Computed values

Calculations on tetragonal CdGeBi2 (P-4m2, tetragonal) with LDA yield a unit-cell edge length a of 4.357 angstrom, a cell parameter along the c axis of 5.581 angstrom, a ρ_calc of 9.450 g/cm^3 and an avg. NN distance rNN of 2.965 angstrom.
Calculations on monoclinic LaLuTa2O8 (C2, monoclinic) with PBE yield a harmonic average of the effective mass of holes over crystal directions of 2.071 mₑ.
With PBEsol, we obtain for TlSbTe2 (P4/mmm) a ρ_calc of 8.414 g/cm^3, an avg. NN distance rNN of 3.277 angstrom, a unit-cell edge length a of 5.917 angstrom, a cell parameter along the c axis of 3.277 angstrom and a mean bond length between the Sb site and its 10 nearest neighbours of 3.361 angstrom. Measurements on TlSbTe2 (R-3m) find a density of 7.26 g/cm³.
With PBEsol, we obtain for hexagonal YAgSn (P-62m, hexagonal) an E_f of -0.67 eV per atom.
With WC, we obtain for rhombohedral Au4GaSb (R3, rhombohedral) (remark: doubtful: it includes the strain energy of another functional's geometry) an E_f of 0.03 eV per atom.
Calculations on trigonal TiTaNb2N4 (P3m1, trigonal) with PBEsol yield a V/N of 10.2 A^3/atom.
Calculations on rhombohedral Mg3VRhO6 (R-3c, rhombohedral) with r2SCAN yield a maximum site-projected spin moment of 1.910 μB.
Calculations on w-AlN (under uniaxial strain of +2.4% in the [11-20] direction) with PBE (remark: without LO-TO splitting) yield a highest phonon wavenumber at q = 0 (without LO–TO splitting) of 701 cm-1. As measured, AlN (F-43m) has a highest zone-centre phonon of 646 cm⁻¹ (film, infrared spectroscopic ellipsometry).